Simulation summary

When antiperovskite La$_3$AlN in Pm-3m, no. 221 is calculated with r2SCAN-L, the density of states within about 0.2 eV of the Fermi level is 0.503 states/eV per atom.

When TiSiTe in P4/nmm is calculated with vdW-DF3-opt2 (remark: doubtful: it relaxed to a cell whose proportions differ from the given one's by over 8%), the volume is 19.9 Å³/atom.

In experiments on SiS2 (I-42d), the volume is 21.34 Å³/atom (diffraction). When silicon disulfide in Pnnm, no. 58 is calculated with HISS, the volume is 16.7 Å³/atom.

When PbGeSi2O8 in Immm is calculated with PET-OMAD-S (machine-learned potential), the bulk modulus is 225 GPa.